DFT results

SnSi5Ge6 in P3m1
functional: GFN1-xTB (tight binding)
volume: 23.9 Å³ per atom

ZnSiN2 in R3m, at 10 GPa
functional: MS2
volume: 9.9 Å³ per atom

ordered Cd0.6Zn0.4O in R-3m, -1% [0001] uniaxial strain
functional: DFT (PBE)
volume: 12.1 Å³ per atom

AuCdSn2 in P-6m2, +1.2% uniaxial strain along [11-20]
functional: SevenNet-l3i5 (machine-learned potential)
volume: 25.7 Å³ per atom

TaVN2 in P-6, +0.75% [1-100] uniaxial strain
functional: SevenNet-0 (machine-learned potential)
volume: 10.6 Å³ per atom

Hf2ZrSe6 in P-31m, at 3 GPa
functional: PBE+D3(BJ)
volume: 22.6 Å³ per atom

W2MoO9 in Cmmm, ε_biax = +1% in the (001) plane
functional: DFT (PBE)
volume: 15.6 Å³ per atom

KScSTe in Pmm2
functional: PET-OMAD-S (machine-learned potential)
volume: 35.7 Å³ per atom

ZrTiO4 in P2/c
functional: r2SCAN meta-GGA
volume: 12.9 Å³ per atom

gamma-molybdenum monocarbide, -0.5% [0001] uniaxial strain
functional: MACE-MPA-0 (machine-learned potential)
volume: 10.3 Å³ per atom

ordered CdTe0.25Se0.25S0.5 in Cm
functional: SevenNet-l3i5 (machine-learned potential)
volume: 29.5 Å³ per atom

Zn8S7Se in P3m1, +0.75% biaxial strain in the (0001) plane
functional: DFT (PBE)
volume: 20.8 Å³ per atom

LiCuPbN2 in P-4m2
functional: DFT (PBE)
volume: 13.7 Å³ per atom

HfSiS in P4/nmm
functional: DFT (PBE)
volume: 16.6 Å³ per atom
experiment: volume = 16.52 Å³/atom (diffraction)

ordered CuIn0.5Al0.5O2 in P-3m1, ε_biax = -1% in the (10-10) plane
functional: DFT (PBEsol)
volume: 11.6 Å³ per atom

MgHg7S6Se2 in P3m1
functional: PET-MAD-S 1.6 (machine-learned potential)
volume: 26.6 Å³ per atom